r²SCAN+rVV10 run on FeCaCsTe₃ (No. 63) finished: formation energy = -1.03 eV/atom
DFT (PBE) run on Ni₂DySi₂ (No. 139) finished: formation energy = -0.86 eV/atom
DFT (r2SCAN) run on Ni₄MgLi₃O₈ (No. 12) finished: formation energy = -1.67 eV/atom
r²SCAN+U run on CoNa₂F₆ (No. 14) finished: formation energy = -2.41 eV/atom
DFT (PBE) run on ZnLaPO (No. 166) finished: formation energy = -1.89 eV/atom
r²SCAN+rVV10 run on Th₂Y₂GeTe₅ (No. 10) finished: formation energy = -1.36 eV/atom
DFT (r2SCAN) run on KAsO₃ (No. 60) finished: formation energy = -1.67 eV/atom
r²SCANh run on YSeF (No. 63) finished: formation energy = -3.26 eV/atom
DFT (r2SCAN) run on LiNa₄Cs (No. 140) finished: formation energy = 0.06 eV/atom
DFT (PBE) run on Na₃BS₃ (No. 167) finished: formation energy = -0.92 eV/atom
DFT (r2SCAN) run on Ta₃CN (No. 156) finished: formation energy = -0.83 eV/atom
hybrid DFT (HSE06) run on Al₂NaKTe₄ (No. 82) finished: formation energy = -0.85 eV/atom
r²SCAN+U+rVV10 run on CoRbO₂ (No. 122) finished: formation energy = -1.38 eV/atom
r²SCAN+U run on CrGaO₃ (No. 161) finished: formation energy = -2.26 eV/atom
DFT (r2SCAN) run on EuOCl (R-3m) finished: formation energy = -2.87 eV/atom; vs experiment: EuOCl (P4/nmm): formation enthalpy -903.4 kJ/mol (solution calorimetry in 1.000 N HCl)
DFT (PBE) run on SnPdNd (No. 189) finished: formation energy = -0.90 eV/atom
DFT (r2SCAN) run on ScCuSrTe₂Se (No. 63) finished: formation energy = -1.43 eV/atom
DFT (r2SCAN) run on PtLaBH (No. 129) finished: formation energy = -0.65 eV/atom
r²SCAN+rVV10 run on IrAs (Pnma) finished: formation energy = -0.19 eV/atom
hybrid DFT (HSE06) run on Hf₂La₂O₇ pyrochlore finished: formation energy = -3.69 eV/atom
r²SCAN+rVV10 run on GaPd₂Br₇ (No. 12) finished: formation energy = -0.57 eV/atom
r²SCAN+rVV10 run on FeSb2 (Pnnm) finished: formation energy = 0.06 eV/atom; vs experiment: formation enthalpy -15.1 kJ/mol, or -0.0522 eV/atom (298 K)
DFT (r2SCAN) run on GdLaN₂ (No. 166) finished: formation energy = -1.62 eV/atom
r²SCAN+rVV10 run on Na2CdS2 (P2/m) finished: formation energy = -1.10 eV/atom
DFT (PBE) run on BaSbBr (No. 62) finished: formation energy = -1.45 eV/atom
HSEsol run on Ga₂BaSe₄ (No. 66) finished: formation energy = -1.26 eV/atom
r²SCAN+rVV10 run on Ca₄Sb₃ (No. 220), non-spin-polarized finished: formation energy = -1.18 eV/atom
r²SCAN+rVV10 run on La₂Sb (No. 139) finished: formation energy = -1.09 eV/atom; vs experiment: formation enthalpy -293.8 kJ/mol (300 K, direct-reaction isoperibol calorimetry)
DFT (r2SCAN) run on Au₃Pd₂Sr (No. 191) finished: formation energy = -0.54 eV/atom
DFT (r2SCAN) run on Ir₂NbTa (No. 123) finished: formation energy = -0.62 eV/atom
DFT (PBE) run on D022 Pd₃Nb finished: formation energy = -0.44 eV/atom
r²SCAN+rVV10 run on Nd₂O₂CN₂ (No. 164) finished: formation energy = -2.31 eV/atom